## intermetallic CoCuAl₂ (010) (Cmmm), 5.6 Å slab
DFT (LDA) results
work function: 4.7 eV

## Sb₂Se₂Te (R3m)
PBE+D3 results
volume: 29 Å³ per atom
experiment: volume 28.79 Å³/atom (diffraction)

## intermetallic Ag₃Zn₂ (R3̄m), mercury atom occupying a zinc lattice site (HgZn), 1/14 substitution
DFT-PBE results
substitution energy: 0.3 eV

## Zr₂SnPtS₈ (zirconium tin platinum sulfide) (C2/m)
DFT-r2SCAN results
hole mass (harmonic mean over directions): 0.748 m_e

## SnP₃ (tin phosphide) (R3̄m), (101̄1) facet, 16.3 Å slab
PBE+D3 results
work function: 4.4 eV

## MgCdSnGeO₆ (R3)
RPBE results
electron effective mass: 0.23 electron masses

## Ti₄C₃N (112̄0) (R3̄m), 4.6 Å slab
DFT-PBE results
density of states within about 0.2 eV of the Fermi level: 0.506 states/eV per atom

## intermetallic RhPd (101̄1) (R3̄m), 4.7 Å slab
DFT-PBEsol results
density of states within about 0.2 eV of the Fermi level: 1.903 states/eV per atom

## ZrTiVN3 (P3m1), (11-20) surface, 4.6 Å film
DFT-PBEsol results
surface energy: 2.7 J/m²

## intermetallic W₅Mo₂ (C2/m)
PET-OMat-S (machine-learned potential) results
formation energy: 0.0 eV per atom

## HfPdSi (hafnium palladium silicide), (001) thin film, thickness ≈ 11 Å, Ta substituted for the outermost Si
DFT (LDA) results
density of states within about 0.2 eV of the Fermi level: 0.930 states/eV per atom

## intermetallic InBi, (110) thin film, ~10 Å thick
DFT-PBE results
lattice constant a: 4.846 Å
lattice constant b: 6.854 Å
mean distance to the nearest neighbour: 2.949 Å
height between the outermost atoms: 7.924 Å

## Mg₂ZnCl₆ (magnesium zinc chloride), sulfur atom occupying a chlorine lattice site (SCl) (next to 1 Mg and 2 Zn) in a sheet, 1/18 substitution
DFT (LDA) results
remark: doubtful
ionization energy: 7.5 eV

## WMoSi₄ (tungsten molybdenum silicide) (C2/m), (100) facet, 3.9 Å slab
DFT-PBEsol results
density of states within about 0.2 eV of the Fermi level: 1.176 states/eV per atom

## alpha-SnO (P4/nmm), 2D form, thickness of 3 layers
r2SCAN+D3(BJ) results
ionization energy: 4.4 eV
experiment: SnO (P4/nmm): ionisation energy 4.65 eV (film, p-type, measured in air, photoelectron spectroscopy in air)

## AlVC2 (R3m)
DFT (LDA) results
electron effective mass: 0.67 electron masses

## KNaSe (F-43m), As substituting for Se, 1 in 8
DFT-r2SCAN results
substitution energy: 3.2 eV

## YSc₂N₃ (yttrium scandium nitride) (I4/mmm), (110) facet, 6.9 Å slab
AM05 results
electron affinity: 2.8 eV

## ScAl₂InN₄ (scandium aluminum indium nitride) (R3̄m)
DFT-PBEsol results
energy of mixing from Sc3InN4 and Al3InN4 in the R-3m structure: 26.51 meV/atom

## HfTaNbTiO8 (Cmm2)
SevenNet-l3i5 (machine-learned potential) results
transverse speed of sound in a polycrystal: 3.230 km/s
elastic Debye temperature: 470.0 K

## intermetallic MgNi₂Ga (Fm3̄m)
DFT-r2SCAN results
calculated band gap: 0.0 eV

## InGaSSe (P-6m2)
DFT-HSE06 results
calculated widest gap near the Fermi level: 1.438 eV
calculated gap between filled and empty levels: 1.438 eV

## BiSb₃Te₆ (Cm), 2D form, thickness 1 layer
DFT-HSE06 results
calculated band gap: 1.1 eV
experiment: bulk BiSb3Te6 (alloy, R-3m): band gap 0.17 eV (FTIR absorption edge)

## WSeTe (P6₃mc), 2D form, thickness 1 layer
HSEsol results
remark: doubtful
electron affinity: 3.1 eV